First-principles data

Calculations on Sc$_{3}$YS$_{4}$ (Cmmm) with hybrid DFT (HSE06) yield a theoretical band gap of 0.00 eV.

Calculations on V$_{3}$NbC$_{2}$As$_{2}$ (P3m1) with DFT (r2SCAN) yield a theoretical band gap of 0.00 eV.

With hybrid DFT (HSE06), we obtain for NaBr·H$_{2}$O (Pmma) a theoretical band gap of 5.58 eV.

With DFT (r2SCAN), we obtain for Mg2HfTaN4 (P2/m) a theoretical band gap of 0.00 eV.

With hybrid DFT (HSE06), we obtain for CrCaF$_{4}$ (I4/mcm) a theoretical band gap of 4.49 eV.

Calculations on C$_{24}$H$_{24}$CuN$_{6}$O$_{8}$S$_{2}$ (P$\bar{1}$) with hybrid DFT (HSE06) yield a theoretical band gap of 2.38 eV.

Calculations on C10H17N7O2 (P-1) with r²SCAN+rVV10 yield a theoretical band gap of 2.10 eV.

With hybrid DFT (HSE06), we obtain for NpIn$_{2}$ScO$_{8}$ (Cmmm) a theoretical band gap of 2.24 eV.

With hybrid DFT (HSE06), we obtain for chrysene (C$_{18}$H$_{12}$) a theoretical band gap of 3.10 eV. In the lab, it shows an optical gap of 3.3 eV (20 K, transmission EELS).

With GW (G0W0@r²SCAN), we obtain for Hg$_{3}$MgTe$_{4}$ (P$\bar{4}$3m) a theoretical band gap of 0.80 eV.

Calculations on Rb₂KTl₃Br₆ (C2/m, #12) with hybrid DFT (HSE06) yield a theoretical band gap of 4.13 eV.

With DFT (r2SCAN), we obtain for Sc5Pd3 (P63/mcm) a theoretical band gap of 0.00 eV.

With hybrid DFT (HSE06), we obtain for UBa$_{6}$O$_{8}$ (Fm$\bar{3}$m) a theoretical band gap of 0.00 eV.

Calculations on C8H16N4O2 (P21/c) with hybrid DFT (HSE06) yield a theoretical band gap of 6.15 eV.

Calculations on PuRb$_{3}$Br$_{7}$ (Cm) with hybrid DFT (HSE06) yield a theoretical band gap of 1.77 eV.

Calculations on YSmO$_{2}$Br$_{2}$ (P4mm) with hybrid DFT (HSE06) (remark: 4f levels left out) yield a theoretical band gap of 5.56 eV.